{"compound": "PrPtPdGa", "space_group": "No. 186", "method": "PET-OMat-S (machine-learned potential)", "bulk modulus B [GPa]": 95}
{"compound": "Co3Ga2Al2", "space_group": "R-3m", "method": "PBEsol+DMFT", "largest paramagnetic-state d-shell local moment at long times [μB]": 0.214, "largest instantaneous d-electron local moment [μB]": 1.339, "mass enhancement factor": 1.395}
{"compound": "ZrV2WN2", "space_group": "No. 99", "method": "PBEsol", "theoretical bandgap [eV]": 0.00}
{"compound": "Y4Al5Zn", "space_group": "No. 38", "system": "under uniaxial strain of +0.5% in the [100] direction", "method": "MACE-MPA-0 (machine-learned potential)", "strain energy per atom [meV/atom]": 0.200, "uniaxial normal stress (compression negative) [GPa]": 0.591}
{"compound": "MnAlGe", "space_group": "No. 59", "system": "spiral order, spins rotating in 90° steps", "method": "HISS", "density of states within about 0.4 eV of the Fermi energy [states/eV per atom]": 0.310, "maximum spin magnetic moment on a single atom [μB]": 3.541, "lab value": "MnAlGe (P4/nmm): ordered moment = 1.4 μB (powder, for Mn, neutron diffraction)"}
{"compound": "YAuOS", "space_group": "No. 67", "system": "(001) biaxial strain, ε = -1%", "method": "PBEsol", "remark": "doubtful: the gap is so narrow that the bands may be inverted", "harmonic average of the effective mass of holes over crystal directions [m_e]": 0.261}
{"compound": "Al5NPAs3", "space_group": "No. 44", "method": "MACE-MPA-0 (machine-learned potential)", "cell volume per atom [Å³ per atom]": 19.6}
{"compound": "MgSn5O6", "space_group": "P4mm", "method": "rev-vdW-DF2", "harmonic average of the effective mass of holes over crystal directions [m_e]": 1.325}